DFT results

A sheet of BiSbTe3 (+0.75% biaxial strain in its plane) was studied in HSE06@PBE, where its electron affinity χ equals 4.21 eV.

Within GGA-PBE, ordered TiSi0.5Ge0.5 in Pmmm (ε_biax = +3% in the (001) plane, all other strains zero) is found to have an average nearest-neighbor distance ⟨dNN⟩ of 2.713 angstrom, a distance from silicon to the closest atom in its first coordination shell of 2.713 angstrom and a maximum distance from Si to its first-shell neighbors of 2.962 angstrom.

Within GGA-PBE, Co2Pd2GeSi3 in Pm is found to have an average volume per atom of 13.8 A^3/atom.

Within rev-vdW-DF2, wurtzite CdS in P63mc (at 3 GPa) is found to have an average volume per atom of 24.9 A^3/atom. Measurements on CdS (P63mc) at ambient pressure find a volume of 25.12 Å³/atom (diffraction).

Within GGA-PBE, GeSb2SeTe3 in Imm2 (at p = 3 GPa) is found to have an average volume per atom of 29.3 A^3/atom.

Within AM05, L12-ordered NiPt3 is found to have a net magnetic moment μ of 0.00 μB/atom.

TiMo2ReS8 in P-6m2 (+3% shear, axes [11-20] and [1-100]) was studied in rev-vdW-DF2, where its average nearest-neighbor distance ⟨dNN⟩ equals 2.404 angstrom, its distance from rhenium to the closest atom in its first coordination shell equals 2.385 angstrom and its maximum distance from Re to its first-shell neighbors equals 2.396 angstrom.

elpasolite K2NaFeF6 was studied in GGA-PBEsol, where its net magnetic moment μ equals 0.50 μB/atom.